Simulation summary

According to DFT-PBEsol, Ti$_{2}$Ta$_{3}$Si$_{4}$ (#14) has an average DOS within approximately ±0.4 eV of the Fermi level of 0.437 states/eV per atom.
At the DFT (r2SCAN) level, infinite-layer LaNiO$_{2}$ ([001] axis strained uniaxially by +0.8%) shows an average volume per atom of 13 Å3/atom.
According to r2SCAN+D3(BJ), magnesium indium sulfide (#186) ([1$\bar{1}$00] axis strained uniaxially by +1%) has an average volume per atom of 23 Å3/atom. As measured, unstrained MgIn2S4 (Fd-3m) has a volume of 21.80 Å³/atom (diffraction).
At the DFT (r2SCAN) level, K$_{5}$PdAgO$_{2}$ (#123) ([001] axis strained uniaxially by +1%) shows a calculated energy band gap of 0.2 eV.
According to DFT (r2SCAN), Ca$_{3}$Nb$_{2}$O$_{8}$ (#166) has an average volume per atom of 14 Å3/atom.
At the BEEF-vdW level, Pd6InGe (Fmmm) shows an average DOS within approximately ±0.2 eV of the Fermi level of 0.514 states/eV per atom.
At the DFT-PBEsol level, V$_{2}$B (#140) (at 20 GPa) shows an average DOS within approximately ±0.2 eV of the Fermi level of 0.574 states/eV per atom.
At the hybrid DFT (HSE06) level, Hg6ZnCd5Se4Te8 (Fmm2) (+1.2% shear strain between [100] and [010]) shows a calculated energy band gap of 0.5 eV.
According to WC, Re$_{3}$MoO$_{12}$ (#47) has an average DOS within approximately ±0.4 eV of the Fermi level of 0.190 states/eV per atom.
At the DFT-PBEsol level, TiAu$_{3}$ (#59) (remark: doubtful: two programs disagree under PBEsol) shows a real part of the complex refractive index at 589 nm of 3.236, an imaginary refractive index (589 nm) of 2.444, a real part of the complex refractive index at 193 nm of 1.036 and an imaginary refractive index (193 nm) of 2.023.
At the DFT (r2SCAN) level, Ca$_{2}$ZrO$_{4}$ (#139) shows an average volume per atom of 14 Å3/atom.
According to r2SCAN-L, rock-salt zinc selenide has a formation energy from the elements of -0.5 eV/atom. In the lab, ZnSe (F-43m) shows a formation enthalpy of -163 kJ/mol (298 K).
At the PET-OMAD-S (machine-learned potential) level, chalcopyrite ZnSnAs2 (I-42d) (+2.4% uniaxial strain along [110], other dimensions held) shows an E(ε) − E(0) of 4.349 meV/atom and a uniaxial stress σ (positive in tension) of 2.298 GPa.
At the DFT-PBEsol level, Pb5Si4C3 (Pm) (at 2 GPa) shows an average volume per atom of 22 Å3/atom.
At the MACE-MPA-0 (machine-learned potential) level, LaCo$_{4}$Si (#65) shows a formation energy from the elements of -0.3 eV/atom.
According to DFT-PBEsol, Pb$_{2}$NiF$_{6}$ (#164) (in the unit cell of Ba$_{2}$NiF$_{6}$) has an electron effective mass of 1.59 m0.
At the PET-OMat-S (machine-learned potential) level, GeSn$_{2}$Se$_{2}$Te (#42) shows an average volume per atom of 28 Å3/atom.
At the DFT (r2SCAN) level, CsCl-type ruthenium monosilicide shows an average DOS within approximately ±0.2 eV of the Fermi level of 0.111 states/eV per atom and an energy relative to the P4/nmm phase of -162.9 meV/atom.
At the hybrid DFT (HSE06) level, Ti$_{2}$Sb$_{2}$TeSe (#44) (at 1.5 GPa) shows a calculated energy band gap of 0.0 eV.
According to BEEF-vdW, WMo$_{4}$Ge$_{3}$ (#140) (remark: doubtful: it includes the strain energy of another functional's geometry) has a formation energy from the elements of 0.0 eV/atom.
At the hybrid DFT (HSE06) level, C14H18Br2At2N2 (P-1) (+1.5% uniaxial strain along [100], other dimensions held) shows a calculated energy band gap of 3.5 eV.
At the DFT-PBEsol level, Zn10SeSTe8 (C222, No. 21) shows an average volume per atom of 26 Å3/atom.
At the DFT (r2SCAN) level, Zr2MnS4 (Fd-3m) (spins alternating (001) planes) shows an average DOS within approximately ±0.4 eV of the Fermi level of 0.470 states/eV per atom and a maximum local spin moment of 3.969 Bohr magnetons.
At the DFT (r2SCAN) level, Bi$_{2}$Sb$_{4}$O$_{8}$BrCl (#139) shows an average volume per atom of 17 Å3/atom.
At the DFT-PBEsol level, K$_{2}$MgCoH$_{6}$ (#164) (at 2.5 GPa) shows an average volume per atom of 12 Å3/atom.
According to hybrid DFT (HSE06), orthorhombic strontium stannate (#62) (applied [001]–[010] shear of +1.8%) has a calculated energy band gap of 3.6 eV. In the lab, unstrained SrSnO3 (Pnma) shows a band gap of 3.93 eV.
At the r2SCAN+D3(BJ) level, 1T-TiTe2 (P-3m1) shows an average volume per atom of 27 Å3/atom. As measured, TiTe2 (P-3m1) has a volume of 26.76 Å³/atom (diffraction).
According to GW (G0W0@r2SCAN), C$_{18}$H$_{10}$S$_{4}$ (#2) (at 4 GPa) has a calculated lowest direct bandgap of 1.632 eV.
At the vdW-DF level, rutile-type ruthenium dioxide shows a calculated energy band gap of 0.0 eV. Experiment gives it a band gap of 0 eV (rutile, metallic, no gap).
According to DFT (LDA), Cd$_{3}$GeTe$_{4}$ (#221) has a formation energy from the elements of -0.2 eV/atom.
According to hybrid DFT (HSE06), Cu$_{2}$CdSnTe$_{4}$ (#121) (+1.2% (110) biaxial strain) has a calculated energy band gap of 0.6 eV.
At the DFT-PBEsol level, W$_{3}$OsS$_{4}$ (#2) shows a formation energy from the elements of -0.3 eV/atom.